First-principles data

DFT-PBE gives spinel Ni2GeO4 a m_h* (harmonic average over directions) of 1.575 m_e and a largest atomic spin magnetic moment of 1.600 μB. Experiment gives Ni2GeO4 (Fd-3m) an ordered moment of 2.2 μB (spinel, for Ni, neutron diffraction).
DFT-PBE predicts that Ta3C2 in R3m has a bulk elastic modulus of 270 GPa.
r2SCAN+rVV10 gives Pb10S9Se in C2/m a theoretical electronic band gap of 0.65 eV.
PET-OMat-S (machine-learned potential) gives MgLuIn3Al3 in P-4m2 (remark: without LO-TO splitting) a highest-frequency Γ mode without LO–TO splitting of 226 cm-1.
PET-MAD-S 1.6 (machine-learned potential) gives PbSnSbH in Amm2 (remark: doubtful: it includes the strain energy of another functional's geometry) a formation energy from the elements of 0.35 eV/atom.
DFT (LDA) predicts that TiMoSe2Te2 in P-6m2 ((0001) biaxial strain, ε_∥ = +1.6%, ε_⊥ = 0) has a density of electronic states g(E) within roughly 0.2 eV on either side of the Fermi level of 0.436 states/eV per atom.
r2SCAN+rVV10 gives Ti4PtNi3Si4 in Pm (-1.2% (001) biaxial strain) (remark: doubtful: the average over energy may be far from the value at the Fermi level itself, and can even change the other way) a density of electronic states g(E) within roughly 0.4 eV on either side of the Fermi level of 0.441 states/eV per atom.
DFT (LDA) predicts that trigonal Te in P3121 (remark: doubtful) has a polycrystalline shear modulus in the Voigt-Reuss-Hill approximation of 25.72 GPa, a Young's modulus E in the Hill approximation of 63.92 GPa, an elastic tensor component C11 of 61.21 GPa, an elastic tensor component C12 of 15.53 GPa, an elastic tensor component C13 of 37.91 GPa and an elastic tensor component C33 of 95.17 GPa. When it is measured, the shear modulus is 16 GPa (trigonal), the Young's modulus is 41 GPa, the C11 is 32.6 GPa (at room temperature, on a single crystal), the C12 is 8.45 GPa (single crystal), the C13 is 24.9 GPa (trigonal, single crystal, constant electric field) and the C33 is 71.7 GPa (single crystal).
DFT-r2SCAN gives h-ScN a V/N of 13.4 Å³ per atom. As measured, ScN (Fm-3m) has a volume of 10.94 Å³/atom (diffraction).
PET-OMAD-S (machine-learned potential) predicts that alpha-Zn3P2 in P42/nmc ((001) biaxial strain, ε_∥ = +1.6%, ε_⊥ = 0) has a strain-induced change in total energy of 4.605 meV per atom and a ⟨σ_∥⟩ (tension positive) of 2.488 GPa.
DFT-PBE gives ordered Sc0.75In0.25N in Pm-3m (-2.4% (001) biaxial strain) (remark: without LO-TO splitting) a highest-frequency Γ mode without LO–TO splitting of 570 cm-1.
DFT (LDA) gives HfCo6Si2Ge4 in P-6m2 a formation energy from the elements of -0.52 eV/atom.
DFT-PBE predicts that Ag3In3N2Bi2 in P4mm has a V/N of 22.3 Å³ per atom.
PBE+D3(BJ) predicts that NbW2MoSe8 in Imm2 (at 3 GPa) has a longest Nb–X distance (X = first-shell neighbor) of 2.554 Å and a dilatation ΔV/V of -4.769 %.
DFT-PBEsol gives Ga3AlAs3Sb in P3m1 a formation energy from the elements of -0.23 eV/atom.
PBE+D3 gives Se in P3121 a polycrystalline shear modulus in the Voigt-Reuss-Hill approximation of 16.07 GPa, a Young's modulus E in the Hill approximation of 38.92 GPa, an elastic tensor component C11 of 29.86 GPa, an elastic tensor component C12 of 8.02 GPa and an elastic tensor component C13 of 18.92 GPa. When it is measured, the shear modulus is 9.2 GPa (hexagonal, 300 K, Voigt-Reuss-Hill average of measured single-crystal constants), the Young's modulus is 24 GPa, the C11 is 18.7 GPa (hexagonal, single crystal, 300 K), the C12 is 7.1 GPa (hexagonal, single crystal, 300 K) and the C13 is 25.2 GPa (trigonal, single crystal, 298 K).
DFT-PBE gives a free-standing 2D crystal of MnPS3 (remark: not the ground state) a CBM depth below vacuum of 5.18 eV.
PET-MAD-S 1.6 (machine-learned potential) predicts that ordered In0.2Ga0.4Al0.4P in R3m (-3% (11-20) biaxial strain) has a V/N of 20.5 Å³ per atom.
GW (G0W0@PBEsol) predicts that ordered GaP0.25As0.75 in Pm has a theoretical smallest valence-to-conduction band gap at the same k-point of 1.400 eV. When GaP0.25As0.75 (alloy, F-43m) is measured, the band gap is 1.72 eV (film, photoluminescence).
SevenNet-l3i5 (machine-learned potential) predicts that CsTlBr3 in Fm-3m has a V/N of 41.8 Å³ per atom.
AM05 predicts that HfWSiPd in Pmmm (P = 2.5 GPa) has a density of electronic states g(E) within roughly 0.2 eV on either side of the Fermi level of 0.562 states/eV per atom.
MACE-MPA-0 (machine-learned potential) predicts that Hf2ZrNb3N6 in P3m1 has a formation energy from the elements of -1.40 eV/atom.
r2SCAN+D3(BJ) gives α-AuO2F6 (P = 3 GPa) a longest O–X distance (X = first-shell neighbor) of 1.163 Å and a dilatation ΔV/V of -8.445 %.
DFT-PBE predicts that MoZrN2 in P-6m2 (remark: doubtful) has a Fermi-surface average of v_F of 2.637 10⁵ m/s.